First-principles data

RuCoNi3Al5 [Amm2] by GGA-PBEsol (remark: doubtful: it includes the strain energy of another functional's geometry) => formation energy -0.65 eV per atom
hexagonal WC [P-6m2], neutral C interstitial, under +0.5% of biaxial strain in the (0001) plane, 36-atom cell, W-rich by PET-MAD-S 1.6 (machine-learned potential) => formation energy 5.65 eV
sodium aurate(100) surface [C2/m, #12], slab thickness = 8.9 Å by PBE+D4 (remark: doubtful: it includes the strain energy of another functional's geometry) => surface energy 0.42 J/m²
HfMoS3Te [P3m1, #156], neutral Te vacancy, pure-element reservoirs, 24-atom supercell by rev-vdW-DF2 => formation energy 2.58 eV
HfO2 [P42/nmc], (100) surface, 7.2 Å film by HSE06@PBE => ionization energy 7.06 eV
ordered Ta0.5Nb0.5P(010) surface [Imm2, #44], slab thickness = 6.7 Å by GGA-PBE => mean distance to the nearest neighbour 2.460 Å, distance between the film's outermost nuclei 5.282 Å, shortest distance between two atoms 2.396 Å
Mg2Zn4S3Te3(010) surface [Cm, #8], slab thickness = 18.5 Å by PBEsol+D3(BJ) => computed band gap 1.29 eV
Fe3Ni2, slab cut parallel to the (001) plane, thickness ≈ 13 Å, indexed as {100} in the underlying tetragonal cell by LDA => magnetic moment 1.71 μB per atom
TiO2 [Pnma], (001) surface, 9.0 Å film by GGA-PBEsol => mean distance to the nearest neighbour 1.839 Å, distance between the film's outermost nuclei 7.750 Å, shortest distance between two atoms 1.786 Å
Nb5CN4 [I4/m, #87], neutral O interstitial defect, pure-element reservoirs, 30-atom supercell by GGA-PBEsol => formation energy 1.31 eV
orthorhombic lead(II) chloride by PBE0 => computed widest gap near the Fermi level 5.553 eV, computed gap between filled and empty levels 5.553 eV; vs experiment: band gap = 4.86 eV (probably a direct gap, at an unstated temperature, from optical spectra, on microcrystals embedded in NaCl)
YBiV2O8 [I-4m2] by GGA-PBEsol => mean electronic relative permittivity 5.082, long-wavelength refractive index (mean over directions) 2.254, birefringence (extraordinary less ordinary index) 0.282
AuInSn(001) surface [C2/m, #12], slab thickness = 11.6 Å by r²SCAN => work function 4.16 eV
alpha-quartz germania(0001) surface [P3221, #154], slab thickness = 7.6 Å by HSE06@PBE => ionization energy 9.63 eV
Mg4CdCuO6 [P2/m, #10], neutral O vacancy (site 1 of 4), pure-element reservoirs, 24-atom supercell by LDA => formation energy 3.92 eV
In4Ga2P3As3 [Cm, #8] by PET-OMat-S+D3(BJ) (machine-learned potential) => elastic Debye temperature 280.3 K
ordered AgAl0.5Ga0.5Te2 [I-4, #82], neutral Al vacancy, pure-element reservoirs, 32-atom supercell by GGA-PBEsol => formation energy 2.51 eV
PbSb2O6-type strontium metaantimonate [P-31m, #162] by GGA-PBEsol => shear modulus (Hill average) 47.34 GPa, Young's modulus (Hill average) 122.1 GPa, elastic constant C11 224.2 GPa, elastic constant C12 104.9 GPa, elastic constant C13 51.55 GPa, elastic constant C33 102.2 GPa
Pt2Mo-type VNi2 by MEAM (force field) (remark: doubtful: it relaxed to a cell whose proportions differ from the given one's by over 8%) => volume 12.1 Å³ per atom; vs experiment: volume = 11.57 Å³/atom (diffraction)
NaCaHSiO4 [P21, #4] by GGA-PBEsol => computed widest gap near the Fermi level 4.561 eV, computed gap between filled and empty levels 4.561 eV
ordered In0.5Ga0.5P0.5As0.5(11-20) surface [P3m1, #156], slab thickness = 8.1 Å by PET-MAD-S 1.6+D3(BJ) (machine-learned potential) => surface energy 0.63 J/m²
ordered Hf0.5Zr0.5C [R-3m, #166], neutral O interstitial defect, periodic cell with 28 atoms by GGA-PBEsol => largest shift of a host atom 0.157 Å
hcp hafnium(10-10) surface [P63/mmc, #194], slab thickness = 8.2 Å by r²SCAN => density of states within about 0.2 eV of the Fermi level 1.267 states/eV per atom
SnF2 [P41212], (001) surface, 10.6 Å film by SCAN => ionization energy 5.90 eV
CdCl2 [Pnnm], (001) surface, 3.9 Å film by HSE => computed smallest direct gap 4.677 eV; vs experiment: bulk CdCl2 (R-3m): band gap = 6.4 eV (single crystal, near-normal-incidence reflectance)
CuSn3O4 [P4mm, #99], Bi replacing Cu, sublattice concentration 1/4 by PET-OMat-S (machine-learned potential) (remark: doubtful: it includes the strain energy of another functional's geometry) => substitution energy -1.40 eV
La4Pt4BiSb3 [P-43m] by PBEsol0 (remark: doubtful: it includes the strain energy of another functional's geometry) => energy of mixing from LaPtBi and LaPtSb in the F-43m structure 1.091 meV/atom
Pt3S2Se4 [P3m1, #156], Br replacing Se (site 4 of 4), dopant: Br, 3.57% by PBE+D3(BJ) => lattice constant a 3.711 Å, lattice constant c 14.32 Å, mean distance from the doped site to its 3 nearest neighbours 2.608 Å, change in volume per atom 0.535 %
Na2ClF(110) surface [P4/mmm, #123], slab thickness = 13.3 Å by HSE => electron affinity 1.38 eV
zinc-blende gallium arsenide(110) surface, slab thickness = 6.1 Å by HSE06@PBE => computed band gap 0.86 eV; vs experiment: bulk GaAs (cubic, F-43m): band gap = 1.4 eV (298 K)
hcp ruthenium(0001) surface, slab thickness = 8.5 Å by GGA-PBE => density of states within about 0.2 eV of the Fermi level 1.206 states/eV per atom
Ga3PAs2(11-20) surface [P3m1, #156], slab thickness = 9.9 Å by PBE0@PBE => electron affinity 3.73 eV